Simulation summary

Task: estimate the MACE-MPA-0 (machine-learned potential) result for 2H delafossite CuAlO2.
Answer: compression modulus 168 GPa
Measurements on CuAlO2 (R-3m) find a bulk modulus of 200 GPa (high-pressure X-ray diffraction).

Task: estimate the PBE result for orthorhombic ordered Sn0.5Ge0.5O2 in Cmmm, no. 65.
Answer: compression modulus 171 GPa